Simulation summary

Crystal & Symmetry & Case & measured & Theory & Remark & Cell volume per atom [Å3/atom] \\
\hline
Mn$_{6}$Mo$_{2}$W & Fmmm, orthorhombic & - & - & r²SCAN & doubtful & 14.4 \\
Ru$_{2}$Pt$_{3}$ & R-3m, rhombohedral & +2.4% biaxial strain in the (0001) plane & - & r²SCAN & - & 15.0 \\
CaYPt$_{2}$ & P4/mmm, tetragonal & - & - & PET-OMat-S (machine-learned potential) & - & 21.6 \\
H2Cl3 & Fdd2 & - & - & rVV10 & - & 18.7 \\
Li2ZrF6 & P-31m & - & volume = 11.12 Å³/atom (diffraction) & r²SCAN & - & 10.9 \\
SnHg$_{2}$Se$_{2}$Te & Imm2, orthorhombic & - & - & r²SCAN & doubtful: it relaxed to a cell whose proportions differ from the given one's by over 8% & 30.6 \\
GaAlNP & Pmc2$_{1}$, orthorhombic & - & - & SCAN+rVV10 & - & 15.0 \\
AgCuCdGeSe$_{3}$S & P1, triclinic & - & - & PET-OMAD-S+D3(BJ) (machine-learned potential) & - & 22.4 \\
NbCo$_{4}$Al & F-43m, cubic & +1.5% uniaxial strain along [001] & - & r²SCAN & - & 11.9 \\
Ba$_{3}$Lu$_{4}$O$_{9}$ & R32, rhombohedral & - & Ba3Lu4O9 (R3): volume = 16.24 Å³/atom (diffraction) & r²SCAN & - & 16.2 \\
In$_{2}$Ga$_{2}$Sb$_{3}$As & P3m1, trigonal & - & - & OFR2 & - & 29.8 \\
Al$_{5}$P$_{4}$As & I-4m2, tetragonal & -3.6% uniaxial strain along [100] & - & GFN1-xTB (tight binding) & - & 21.1 \\